## L21 NbCo2Al, Co(Nb)× center, 32-atom supercell
r2SCAN meta-GGA results
remark: doubtful: the average over energy may be far from the value at the Fermi level itself, and can even change the other way
spin polarization near EF: 47.97 %

## ZrF4 (P21/c), (001) surface, 11.5 Å film
sX-LDA results
theoretical electronic band gap: 7.1 eV

## trigonal Ru4Rh3Co5 (P3m1), Pd(Ru) center (site 1 of 4), Pd doping level: 8.33%
DFT (PBEsol) results
density of electronic states g(E) within roughly 0.4 eV on either side of the Fermi level: 1.197 states/eV per atom
spin polarization near EF: -0.76 %
net μ_spin per cell: 20.69 μB
maximum site-projected spin moment: 1.728 μB

## SiC2N4 (Pn-3m)
HSE06 hybrid DFT results
theoretical electronic band gap: 5.6 eV

## tetragonal ZrNi2In5 (I4/mmm), (100) slab, thickness t = 10.8 Å
DFT (PBEsol) results
surface energy γ: 1.2 J m-2

## tetragonal NbCuAl (I4mm), V(Nb)× center, 27-atom cell, μi = μi(pure element)
HSE06 hybrid DFT results
remark: doubtful: it includes the strain energy of another functional's geometry
defect formation energy: 2.6 eV

## inverse Heusler Mn2CoGa (F-43m)
DFT (PBEsol) results
remark: doubtful
net magnetic moment μ: 0.5 Bohr magnetons per atom
experiment: saturation moment per atom = 0.505 μB (polycrystal, SQUID magnetometry at 5 K in 5 T)

## CaScPt2Al (I-4m2), (100) surface, 8.3 Å film
HSE06 hybrid DFT results
E_vac − EF: 3.4 eV

## trigonal PdNiIn3 (P-3m1), (11-20) slab, thickness t = 8.9 Å
HSE06 hybrid DFT results
theoretical electronic band gap: 0.0 eV

## monoclinic Ag2CdSnS3Se (Cm)
mBJ results
directional harmonic mean hole mass ⟨1/mh*⟩⁻¹: 0.593 mₑ
median photon energy hν for optical transitions: 5.978 eV

## cubic AuInSn (F-43m), (110) slab, thickness t = 4.7 Å
HSE06 hybrid DFT results
remark: doubtful: it includes the strain energy of another functional's geometry
surface energy γ: 0.6 J m-2

## cubic La6In2NF (Fm-3m), Pb(In) center, sublattice concentration 1/8
r2SCAN+SOC results
density of electronic states g(E) within roughly 0.4 eV on either side of the Fermi level: 0.732 states/eV per atom

## tetragonal Ta4Ir5Zn (P4/mmm), Ir(Ta)× center (site 2 of 2), 40-atom supercell
r2SCAN meta-GGA results
average nearest-neighbor outward relaxation at the defect site: -0.019 Å
largest host-atom relaxation distance: 0.061 Å

## Li2TlAsS4 (I-42m), (100) surface, 6.6 Å film
HSE06 hybrid DFT results
theoretical minimum direct band gap: 3.070 eV

## trigonal Cs2ScCoBr6 (P-3m1), (10-10) slab, thickness t = 6.6 Å
r2SCAN meta-GGA results
net magnetic moment μ: 0.2 Bohr magnetons per atom

## orthorhombic Ti3TaAl8 (Amm2), Ag(Ti) center (site 1 of 3), sublattice concentration 1/9
vdW-DF results
density of electronic states g(E) within roughly 0.4 eV on either side of the Fermi level: 0.430 states/eV per atom

## tetragonal ordered In0.5Ga0.5S (I4/mcm), Si(Ga) center, sublattice concentration 1/8
SOGGA11 results
remark: doubtful: it includes the strain energy of another functional's geometry
substitution energy E_sub: 0.6 eV

## tetragonal BaMg2AuSi (I4mm)
DFT (PBEsol) results
density of electronic states g(E) within roughly 0.2 eV on either side of the Fermi level: 0.400 states/eV per atom
modulus of rigidity (Hill average): 30.75 GPa
Young's modulus (Voigt–Reuss–Hill average): 77.80 GPa
elastic constant C11: 99.51 GPa
elastic constant C12: 22.64 GPa
elastic constant C13: 41.51 GPa

## MgAg3 (P63/mmc), (0001) surface, 4.7 Å film
BEEF-vdW results
remark: doubtful: it includes the strain energy of another functional's geometry
surface energy γ: 0.7 J m-2

## Mg2Ga2S2Se3, Cl substituting for S in a sheet, 12.5% Cl
HSE06 hybrid DFT results
theoretical energy gap between occupied and unoccupied states: 0.000 eV

## rhombohedral Sc4Ru3Ga (R-3m), (10-10) slab, thickness t = 6.5 Å
WC results
E_vac − EF: 3.2 eV

## Rh3Pb (Fmmm)
HSE06 hybrid DFT results
theoretical electronic band gap: 0.0 eV

## triclinic Fe6Pd3PtNi4 (P1)
r2SCAN meta-GGA results
V/N: 13 Å3/atom

## tetragonal Ag4CuIn (P4/mmm), Au(Ag) center (13-fold site), sublattice concentration 1/16
SevenNet-l3i5 (machine-learned potential) results
substitution energy E_sub: -0.2 eV